Simulation summary

ordered Zr0.5Ti0.5Si(010) slab (space group Pmn2_1), film 6.8 angstroms in thickness by PBE -> surface energy 2.37 J/m2
Cs2AgTiF6 (space group Fm-3m) by SevenNet-l3i5 (machine-learned potential) -> volume 22.6 Å³/atom
W3VS8 (space group P-6m2) by PBE+D3(BJ) -> lattice constant a 3.151 Å, lattice constant c 23.96 Å
AuNiPdSn(11-20) slab (space group P3m1), film 4.0 angstroms in thickness by r2SCAN (remark: doubtful: it includes the strain energy of another functional's geometry) -> surface energy 1.05 J/m2
HfZrO4 (space group P21/m), (010) surface, 7.2 Å film by r2SCAN -> theoretical smallest direct gap 4.097 eV
CoNi2Cu(110) slab (space group P4mm), film 7.1 angstroms in thickness by PBE -> work function 4.72 eV
Ag (space group R-3m) by r2SCAN+D4 -> volume 17.1 Å³/atom [expt.: Ag (Fm-3m): volume = 17.05 Å³/atom (293 K, diffraction)]
CoAg, thin film exposing the (11-20) face, roughly 8 Å in thickness, a {110} face of the cubic parent, outermost silver substituted with ruthenium by PBE -> density of states within about 0.2 eV of the Fermi level 1.227 states/eV per atom, spin polarisation near the Fermi level -73.27 %, largest spin moment on one atom 1.973 μB
B1 YN by rev-vdW-DF2 -> volume 14.7 Å³/atom [expt.: volume = 14.65 Å³/atom (diffraction)]
A-type Lu2O3 (space group P-3m1), (0001) surface, 11.4 Å film by WC -> theoretical band gap 3.61 eV [expt.: bulk Lu2O3 (cubic, Ia-3): band gap = 5.8 eV]
Ta4Cr3WN8 (space group P-6m2) by PBEsol -> formation energy -0.88 eV/atom
YTaSi2 (space group Pmc21), (010) surface, 5.3 Å film by PBEsol -> density of states within about 0.2 eV of the Fermi level 0.881 states/eV per atom
BaSrF2Cl2 (space group Imma), substitutional selenium on the chlorine site (Se_Cl) (9-fold site), on 1 of 8 sublattice sites by HSE06@PBE -> theoretical widest gap near the Fermi level 3.842 eV, theoretical gap between filled and empty levels 1.556 eV, net spin moment of the cell 1 μB, largest spin moment on one atom 0.350 μB
InGaPSb (space group P3m1) by PBEsol -> density of states within about 0.4 eV of the Fermi level 0.184 states/eV per atom
ordered Hf0.5Ti0.5O2(001) slab (space group P2/c), film 7.7 angstroms in thickness by HSE06 -> ionization potential 7.10 eV
Hf4S3Te4Se, sheet by PBE -> density of states within about 0.4 eV of the Fermi level 0.147 states/eV per atom, energy of mixing from Hf4S3Se5 and Hf4S3Te5 as such sheets -0.371 meV/atom
ordered Hg0.5Zn0.5Te(11-20) slab (space group R3m), film 8.9 angstroms in thickness by RPBE -> electron affinity 3.76 eV
VAg3 (space group Pm-3m) by LDA (VWN) -> magnetic moment 0.85 μB/atom
NbW3(010) slab (space group Cmmm), film 4.5 angstroms in thickness by PBEsol -> work function 4.66 eV
ordered Hf0.2Zr0.8N (space group R-3m), neutral antisite hafnium on the zirconium sublattice (Hf_Zr) (site 1 of 2), 30-atom host supercell by PBE -> density of states within about 0.4 eV of the Fermi level 0.325 states/eV per atom
MgHfO3 (space group I4/mcm) by PBEsol -> volume 12.0 Å³/atom
SC16 AlAs(001) slab, film 3.5 angstroms in thickness by r2SCAN -> theoretical smallest direct gap 2.462 eV [expt.: bulk AlAs (zinc blende, F-43m): smallest direct gap = 2.9 eV (photoresponse of surface barrier contact)]
Li2CaSi(110) slab (space group P4/mmm), film 10.0 angstroms in thickness by PBE -> mean distance to the nearest neighbour 2.717 Å, distance between the film's outermost nuclei 8.632 Å, shortest distance between two atoms 2.363 Å
HfZrSe2Te2 (space group C2/m), sheet, 2 layers by PBE+D3(BJ) -> work function 4.90 eV
SnMoSSe3 (space group Cm), atomically thin sheet, layer number N = 1 by LDA (remark: doubtful: it includes the strain energy of another functional's geometry) -> formation energy -0.22 eV/atom
CsRbW4O12 (space group F-43m) by PBE -> density of states within about 0.4 eV of the Fermi level 0.500 states/eV per atom
CaCoAuAl9 (space group P-6m2), substitutional gallium on the aluminum site (Ga_Al) (10-fold site), on 1 of 18 sublattice sites by PBEsol -> density of states within about 0.4 eV of the Fermi level 0.348 states/eV per atom
ordered Cd0.25Zn0.75O(11-20) slab (space group P3m1), film 6.7 angstroms in thickness by SevenNet-l3i5+D3(BJ) (machine-learned potential) -> surface energy 0.98 J/m2
MoRu2Ir2Al4 (space group P3m1), neutral aluminum vacancy (V_Al) (next to 1 Ir, 3 Mo and 6 Ru), 36-atom host supercell by MS2 -> density of states within about 0.4 eV of the Fermi level 0.614 states/eV per atom
In2TeSe (space group P63mc), sheet, 2 layers by SevenNet-l3i5+D3(BJ) (machine-learned potential) -> cleavage energy 0.26 J/m2
Ni3In2Bi2(001) slab (space group C2/m), film 15.4 angstroms in thickness by r2SCAN -> work function 3.90 eV
Ta5NbC3N3(010) slab (space group Amm2), film 4.5 angstroms in thickness by r2SCAN -> theoretical band gap 0.00 eV